Calculated properties

crystal	symmetry	case	functional	result	expt.
Sn3Ge2C	I-4m2	-1% strain applied along the [001] axis	r2SCAN	lattice parameter a 4.083 Å; c lattice constant 17.26 Å; density 5.928 g/cm^3; mean nearest-neighbour distance 2.460 Å; minimum first-shell distance around Sn 2.334 Å; maximum distance from Sn to its first-shell neighbors 2.590 Å	-
KMgAgTe2	I-4m2	-	HSE06	lattice parameter a 4.519 Å; c lattice constant 15.38 Å; density 4.510 g/cm^3; mean nearest-neighbour distance 3.050 Å; mean bond length at the K site for 8-fold coordination 3.822 Å	-
MnP-type NiSi	Pnma	-2% uniaxial strain along [100]	r2SCAN	lattice parameter a 5.033 Å; lattice constant b 3.382 Å; c lattice constant 5.556 Å; density 6.096 g/cm^3; mean nearest-neighbour distance 2.258 Å; minimum first-shell distance around Ni 2.258 Å	NiSi (Pnma): a = 5.186, b = 3.331, c = 5.625 Å (powder X-ray diffraction, on the paper's own axes); unstrained NiSi (B31 (MnP type), Pnma): density 5.86 g/cm³
CuSbSe	Pmn2_1	-	r2SCAN	lattice parameter a 3.847 Å; lattice constant b 5.267 Å; c lattice constant 6.332 Å; density 6.841 g/cm^3; mean nearest-neighbour distance 2.570 Å	-
LaScO4	Cm	-	HSE06	lattice parameter a 6.637 Å; lattice constant b 3.810 Å; c lattice constant 6.190 Å; density 5.307 g/cm^3; mean nearest-neighbour distance 1.918 Å; mean bond length at the Sc site for 8-fold coordination 2.317 Å	-
Ti4MoWC4	Pm	+1.5% isotropic strain within the (001) plane	r2SCAN	lattice parameter a 5.340 Å; lattice constant b 3.083 Å; c lattice constant 7.417 Å; density 7.275 g/cm^3; mean nearest-neighbour distance 2.120 Å; minimum first-shell distance around Ti 2.103 Å	-
AgAlSe2 (silver aluminum diselenide)	P3m1	-1.5% strain applied along the [1-100] axis	HSE06	lattice parameter a 3.686 Å; c lattice constant 7.163 Å; density 5.711 g/cm^3; mean nearest-neighbour distance 2.530 Å; minimum first-shell distance around Al 2.498 Å; maximum distance from Al to its first-shell neighbors 2.622 Å	unstrained AgAlSe2 (chalcopyrite, I-42d): density 5.07 g/cm³ (X-ray)
Hf3Se2	I4/mmm	-	r²SCAN+D3(BJ)	lattice parameter a 3.536 Å; c lattice constant 16.81 Å; density 10.96 g/cm^3; mean nearest-neighbour distance 2.737 Å; minimum first-shell distance around Se 2.709 Å; maximum distance from Se to its first-shell neighbors 2.851 Å	-